Calculated properties

Cs2TlSb (Imm2) by PET-MAD-S 1.6 (machine-learned potential) -> bulk elastic modulus 13 GPa
MgIr4 (I4/m) by PET-MAD-S 1.6 (machine-learned potential) -> bulk elastic modulus 204 GPa
CsK2Cl3 (Immm) by DFT-PBEsol -> bulk elastic modulus 16 GPa
MoRu2Al (P4/mmm) by DFT-PBEsol -> bulk elastic modulus 263 GPa
MgCdZn4S6 (Cm) by DFT-r2SCAN -> bulk elastic modulus 72 GPa
LaSc5Zn4 (P4/mmm) by DFT-PBEsol -> bulk elastic modulus 65 GPa
Sc3Ru2Au (P4/mmm) by DFT-PBEsol -> bulk elastic modulus 142 GPa
LaYMo2O8 (I-4m2) by MACE-MPA-0 (machine-learned potential) -> bulk elastic modulus 108 GPa
LuLi4Ag (P6/mmm) by DFT-PBEsol -> bulk elastic modulus 31 GPa
Cs4Mg2Cd2Sb3As (Fmm2) by DFT-PBEsol -> bulk elastic modulus 19 GPa
Pd4Au4Ag (I4/mmm) by EAM (force field) -> bulk elastic modulus 170 GPa
ScGa2F9 (P-3m1) by PET-MAD-S 1.6 (machine-learned potential) -> bulk elastic modulus 113 GPa
Zn6S2TeSe3 (P1) by PET-MAD-S 1.6 (machine-learned potential) -> bulk elastic modulus 62 GPa
PdCuAsO (P4/nmm) by DFT-PBEsol -> bulk elastic modulus 96 GPa
Mn2Co8Al3In3 (Pm) by SevenNet-0 (machine-learned potential) -> bulk elastic modulus 161 GPa
Ag3Cu (P-6m2) by EAM (force field) -> bulk elastic modulus 117 GPa
Bi2Te2Se (Cm) by GFN1-xTB (tight binding) -> bulk elastic modulus 52 GPa; vs observed: Bi2Te2Se (alloy, R-3m): bulk modulus = 38.3 GPa (synchrotron powder diffraction)
Ni4PdAg3 (Fmmm) by MACE-MPA-0 (machine-learned potential) -> bulk elastic modulus 125 GPa
MgNi4Ga3 (R-3m) by DFT-PBEsol -> bulk elastic modulus 150 GPa
Ir5RhAl6 (Cmmm) by DFT-PBEsol -> bulk elastic modulus 241 GPa
Y3CuPd3Ga4 (Imm2) by PET-MAD-S 1.6 (machine-learned potential) -> bulk elastic modulus 98 GPa
LaPd4Ge2 (P4_2/mnm) by PET-OMat-S (machine-learned potential) -> bulk elastic modulus 121 GPa
Sc2TeSe (P6_3/mmc) by PET-OMat-S (machine-learned potential) -> bulk elastic modulus 71 GPa
Hf3WC4 (C2/m) by PET-OMAD-S (machine-learned potential) -> bulk elastic modulus 260 GPa